DFT results

HfTi4S3Se7 in P3m1 (+2.4% biaxial strain in the (0001) plane) was studied in LDA, where its volume equals 20.4 Å³/atom. Within LDA, WMoS2Se2 in No. 187 (at p = 8 GPa) is found to have a volume of 16.4 Å³/atom. InBi in P63/mmc was studied in WC, where its volume equals 30.5 Å³/atom. In the lab, InBi (P4/nmm) shows a volume of 29.88 Å³/atom (diffraction). InGa2P3 in No. 36 (uniaxial [100] strain of +1%) was studied in PET-OMAD-S (machine-learned potential), where its volume equals 21.9 Å³/atom. NaLiTi2O4 in No. 12 ((001) plane strained biaxially by +2%) was studied in PBEsol, where its volume equals 10.0 Å³/atom. ordered Sn1.5Si0.5C in No. 156 was studied in rVV10, where its volume equals 19.7 Å³/atom. Within r2SCAN, Ti2TaCo3 in No. 8 (uniaxial [001] strain of -2.4%) is found to have a volume of 13.3 Å³/atom. ordered Zr0.75Ti0.25O2 in No. 121 ((110) plane strained biaxially by +1%) was studied in PBEsol, where its volume equals 11.0 Å³/atom. ordered Mg0.5Zn0.5Se in No. 8 was studied in PBEsol, where its volume equals 24.2 Å³/atom. NaZn2 in No. 191 was studied in PET-OMAD-S (machine-learned potential), where its volume equals 17.9 Å³/atom. In4C2Sn in No. 160 was studied in vdW-DF-cx, where its volume equals 21.8 Å³/atom. zinc-blende InAs in F-43m was studied in GFN1-xTB (tight binding), where its volume equals 28.2 Å³/atom. Experimentally, InAs (F-43m) has a volume of 27.79 Å³/atom (diffraction). Within PET-OMAD-S (machine-learned potential), beta-Sn-type InSb is found to have a volume of 26.7 Å³/atom. In experiments on InSb (F-43m), the volume is 33.98 Å³/atom (diffraction). Within PBE, Cu3Al5 in No. 25 (uniaxial [001] strain of -0.75%) is found to have a volume of 14.4 Å³/atom. Within PET-OMAD-S (machine-learned potential), Ba10N5ClBr4 in R-3m is found to have a volume of 28.2 Å³/atom. Within PBEsol, Zn2PbBi in No. 6 is found to have a volume of 23.1 Å³/atom.